At the r2SCAN meta-GGA level, La4GeAsSe2 (No. 10) shows an average volume per atom of 29.6 Å^3/atom.
According to r2SCAN meta-GGA, Ba2Lu2Se5 (Ima2) has an average volume per atom of 33.2 Å^3/atom.
At the r2SCAN meta-GGA level, zinc sulfide (No. 156) shows an average volume per atom of 19.6 Å^3/atom. Experimentally, ZnS (P63mc) has a volume of 19.81 Å³/atom (diffraction).
According to r2SCAN meta-GGA, BaScO6I (P312) has an average volume per atom of 15.8 Å^3/atom.